{"compound": "Ba2FeSbO6", "space_group": "Fm-3m", "method": "HSE06", "remark": "not the ground state", "volume [Å³ per atom]": 13.2}
{"compound": "KHg2AlS4", "space_group": "I222", "system": "at 0.5 GPa", "method": "r2SCAN+rVV10+SOC", "volume [Å³ per atom]": 24.7}
{"compound": "Mg2Cd2S3Te", "space_group": "Cmmm, orthorhombic", "method": "AM05", "volume [Å³ per atom]": 21.2}
{"compound": "HfZr2TiN2", "space_group": "Amm2, orthorhombic", "method": "r2SCAN", "volume [Å³ per atom]": 15.0}
{"compound": "CaSn2", "space_group": "P-3m1, trigonal", "system": "uniaxially strained by +1.5% along [11-20]", "method": "HISS", "volume [Å³ per atom]": 30.6}
{"compound": "InS", "space_group": "Pnnm, orthorhombic", "method": "SCAN+rVV10", "volume [Å³ per atom]": 24.1, "experiment": "volume = 23.29 Å³/atom (diffraction)"}
{"compound": "Na2B2ZrO6", "space_group": "R-3m, rhombohedral", "method": "HSE06", "volume [Å³ per atom]": 11.7}
{"compound": "CdGa4Bi4Te", "space_group": "R3m", "method": "PET-OMat-S+D3(BJ) (machine-learned potential)", "volume [Å³ per atom]": 32.9}
{"compound": "Sc3Co6CdIn2", "space_group": "C2/m, monoclinic", "method": "PBEsol", "volume [Å³ per atom]": 14.3}
{"compound": "TiIr2Ga", "space_group": "I4/mmm, tetragonal", "method": "MS0", "volume [Å³ per atom]": 14.1}
{"compound": "Bi2Se2ICl", "space_group": "Cm", "method": "LDA", "volume [Å³ per atom]": 30.9}
{"compound": "InGa5As5Sb", "space_group": "P3m1", "method": "PET-OMat-S (machine-learned potential)", "volume [Å³ per atom]": 25.8}
{"compound": "ordered In0.25Ga0.75P", "space_group": "Pm, monoclinic", "system": "at p = 1.5 GPa", "method": "r2SCAN+D3(BJ)-ATM", "volume [Å³ per atom]": 21.0}
{"compound": "GaAlSeS", "space_group": "P3m1, trigonal", "method": "LDA", "volume [Å³ per atom]": 22.3}
{"compound": "RbMgBi", "space_group": "P4/nmm, tetragonal", "system": "(110) in-plane biaxial strain of -1.5%", "method": "B1WC", "volume [Å³ per atom]": 34.1}
{"compound": "AgHfVO5", "space_group": "C2/c, monoclinic", "method": "MACE-MPA-0+D3(BJ) (machine-learned potential)", "remark": "doubtful: it relaxed to a cell whose proportions differ from the given one's by over 8%", "volume [Å³ per atom]": 14.5}
{"compound": "PdGa7", "space_group": "Fm-3m, cubic", "method": "PET-OMAD-S (machine-learned potential)", "volume [Å³ per atom]": 16.7}
{"compound": "GaSb", "space_group": "Fm-3m", "method": "PBEsol", "volume [Å³ per atom]": 23.1}
{"compound": "V8Pd", "space_group": "I4/mmm, tetragonal", "system": "at p = 3 GPa", "method": "r2SCAN+SOC", "volume [Å³ per atom]": 13.2}
{"compound": "Y2Sc3AgSe8", "space_group": "R3m, rhombohedral", "method": "PBEsol", "volume [Å³ per atom]": 26.0}
{"compound": "Bi2In2S5O", "space_group": "P1, triclinic", "method": "PBEsol", "volume [Å³ per atom]": 22.9}
{"compound": "B27 TiSi", "method": "SevenNet-0 (machine-learned potential)", "volume [Å³ per atom]": 14.9}
{"compound": "Au4SnSb", "space_group": "P4mm, tetragonal", "method": "MACE-MPA-0 (machine-learned potential)", "volume [Å³ per atom]": 21.4}
{"compound": "SrCa5Ga4As8", "space_group": "C2, monoclinic", "method": "PBEsol", "volume [Å³ per atom]": 24.2}
{"compound": "BaLu2Se3", "space_group": "P-3m1, trigonal", "method": "OFR2", "volume [Å³ per atom]": 25.0}
{"compound": "CaRh4P3", "space_group": "P4/mmm", "method": "SOGGA", "volume [Å³ per atom]": 14.5}
{"compound": "MgZrO3", "space_group": "R-3, rhombohedral", "method": "PET-OMat-S (machine-learned potential)", "volume [Å³ per atom]": 11.9}
{"compound": "wurtzite GaP", "space_group": "P63mc", "method": "optB88-vdW", "volume [Å³ per atom]": 20.8, "experiment": "GaP (F-43m): volume = 20.24 Å³/atom (diffraction)"}
{"compound": "HfTiCN", "space_group": "P-6m2, hexagonal", "method": "PET-MAD-S 1.6 (machine-learned potential)", "volume [Å³ per atom]": 10.9}
{"compound": "perovskite-type RbTaO3", "method": "r2SCAN", "volume [Å³ per atom]": 13.2, "experiment": "RbTaO3 (C2/m): volume = 16.53 Å³/atom (diffraction)"}
{"compound": "Pd5Ag", "space_group": "P4/mmm, tetragonal", "method": "LDA", "volume [Å³ per atom]": 14.5}
{"compound": "PdAu2In", "space_group": "Fm-3m", "method": "r2SCAN-L", "volume [Å³ per atom]": 18.0}